Calculated properties

Calculations on a Ti_Nb center in wolframite-type scandium niobate (P2/c, monoclinic) (in the growth that favours it most) with r2SCAN with HSE06 band edges (remark: further charges may be stable) yield a defect formation energy at mid-gap of 0.31 eV. As measured, Cu2ZnGeSe4 (I-4) has a band gap of 1.38 eV (powder, diffuse reflectance). Calculations on stannite-type copper zinc germanium selenide (on the HSE06 structure) with G₀W₀@r2SCAN, plus r2SCAN's shift by spin-orbit coupling yield a calculated minimum direct band gap of 0.65 eV. Calculations on a Ni_Si center in a-Si3N4 (mean over sites) with HSE06 (remark: this method failed its lab check in oxides; a learned potential made the glass; only 1 of 6 sites gave a value) yield a U_eff (q = -1) of 1.57 eV. Calculations on holes in rock-salt lanthanum nitride with HSE06 with spin–orbit coupling yield a peak thermoelectric power factor per relaxation time at 300 K for a thermopower magnitude of 100 μV/K or more of 21 ×10¹⁰ W/(m K² s). With r2SCAN, we obtain for the 193Ir Mössbauer resonance in IrTl2F6 (P-3m1, trigonal) an Ir Mössbauer ΔE_Q of 6.72 mm/s, an iridium electric field gradient (V_zz) of 43.6 ×10²¹ V/m² and an Ir quadrupolar asymmetry parameter η_Q of 0.00. With r2SCAN with spin–orbit coupling, we obtain for MnY2Ge3 (Pmm2, orthorhombic) a Mn orbital magnetic moment (spin quantization axis along a) of 0.024 Bohr magnetons and an orbital moment μ_L of Mn for b-axis magnetisation of 0.008 Bohr magnetons. Calculations on Pb2Cs2SeS2 (C2/m, monoclinic) with r2SCAN+rVV10 shifted to the HSE06 gap yield a calculated E_onset − E_g of 0.16 eV and an ideal solar conversion efficiency of a 0.5 micron thick PV cell without phonon-assisted absorption of 26.8 %. With HSE06, we obtain for a Ge_Ga-V_O pair in β-gallium(III) oxide a magnetic moment (q = -1) of 0 Bohr magnetons. With r2SCAN, we obtain for SnGa2Au2La (P-3m1, trigonal) a gold electric field gradient (V_zz) of 13.3 ×10²¹ V/m² and an Au quadrupolar asymmetry parameter η_Q of 0.00. With r2SCAN with spin–orbit coupling, we obtain for NiPdPtCu (I-4m2) a μ_orb of Pd (spins ∥ c) of -0.009 Bohr magnetons, a Ni orbital magnetic moment (spin quantization axis along a) of 0.041 Bohr magnetons and a Pd orbital magnetic moment (spin quantization axis along a) of 0.006 Bohr magnetons. With r2SCAN with spin–orbit coupling, we obtain for Rh5FeY2B2 (P4/mbm, tetragonal) a magnetic anisotropy constant K of -0.92 MJ/m³ and a MAE of -0.81 meV per magnetic atom. With r2SCAN+rVV10, we obtain for AlAuBr5 (C2/c, monoclinic) a gold electric field gradient (V_zz) of -11.7 ×10²¹ V/m², an Au quadrupolar asymmetry parameter η_Q of 0.99, a magnitude of e²qQ/h at the Au site of 155 MHz and a highest-frequency Au NQR line of 89.3 MHz.